1. PbHfO$_{4}$ [P2$_{1}$2$_{1}$2]: r2SCAN meta-GGA shear modulus 56 GPa, Young's modulus 148 GPa
2. Co2F5 [Cm]: r2SCAN+U (remark: the magnetic order is undecided) largest atomic moment 3.04 μB, magnetisation 0.13 T, lead of parallel spins over the best other order -23 meV per magnetic atom
3. lithium aluminum hexahydride (Li$_{3}$AlH$_{6}$) [R-3]: AFQMC on cohesion (with the RPA's size correction) cohesive energy by AFQMC 2.62 eV per atom, share of the cohesive energy that comes from correlation 27 %
4. Ba$_{2}$SeF$_{2}$ [P-3m1]: r2SCANh calculated least direct gap 4.05 eV, density 4.95 g/cm³
5. La$_{3}$Au$_{3}$As$_{4}$ [C2/m]: r2SCAN+rVV10 density 8.55 g/cm³, energy above competing phases 25 meV/atom, cohesive energy 4.72 eV/atom, states at Fermi level 0.14 per eV per atom
6. Sm3AgC [Pm-3m]: the Hubbard-I limit (on PBEsol, with multiplets scaled to measurement) height of the empty 4f level above the Fermi level 1.44 eV, valence of the lanthanide in the Hubbard-I limit 3
7. CaZnF$_{4}$ [I4$_{1}$/a]: r2SCAN0 net magnetic moment 0.00 μB/atom
8. CuIn3As2Se2 [Pm]: r2SCAN+rVV10 volume 26.2 Å³/atom
9. W$_{2}$Re$_{2}$C$_{3}$ [R-3m]: r2SCAN meta-GGA formation energy -0.06 eV/atom
10. RbTl$_{4}$Cl$_{5}$ [R-3m]: r2SCAN+rVV10 net magnetic moment 0.00 μB/atom
11. Mg$_{2}$Cr$_{4}$SeS$_{7}$ [R3m]: r2SCAN meta-GGA net magnetic moment 0.86 μB/atom
12. IrBe$_{3}$ [I4/mmm]: r2SCAN meta-GGA volume 9.6 Å³/atom
13. cobalt phosphosulfide (CoPS) [Pca2$_{1}$]: r2SCAN, from the elastic constants longitudinal sound speed of a polycrystal 8.17 km/s, shear sound speed of a polycrystal 5.19 km/s, Debye temperature from the elastic constants 716 K
14. Rh$_{3}$Be$_{2}$Si [P-3m1]: r2SCAN meta-GGA calculated band gap 0.00 eV
15. WCoB [P-62m]: r2SCAN+rVV10 calculated band gap 0.00 eV
16. Li$_{2}$HfS$_{3}$ [P-3m1]: r2SCAN+rVV10 net magnetic moment 0.00 μB/atom
17. CaMn$_{2}$TeCl$_{4}$ [P-3m1]: r2SCAN meta-GGA magnetisation μ0M in r2SCAN 0.00 T
18. LuYN$_{2}$ [R-3m]: HSEsol calculated band gap 0.85 eV
19. Ba$_{2}$SrTaO$_{6}$ [P1]: DFT (PBEsol) volume 16.1 Å³/atom
20. Cs2CoMnS4 [C2/c]: r2SCAN meta-GGA largest atomic moment 3.14 μB, magnetisation 0.00 T, lead of parallel spins over the best other order -278 meV per magnetic atom
21. Ca3Ni7Cu2 [R-3m]: DFT (PBE) calculated band gap 0.00 eV
22. CrB-type HfAl [Cmcm]: r2SCAN meta-GGA density 9.09 g/cm³, energy above competing phases 20 meV/atom, cohesive energy 5.43 eV/atom, states at Fermi level 0.51 per eV per atom; vs measured: density 9.042 g/cm³ (X-ray)
23. NaAgF$_{3}$ [C2/c]: r2SCAN meta-GGA largest atomic moment 0.54 μB, magnetisation 0.00 T, lead of parallel spins over the best other order -19 meV per magnetic atom
24. K2RuSbO6 [No. 148]: r2SCAN meta-GGA formation energy -1.56 eV/atom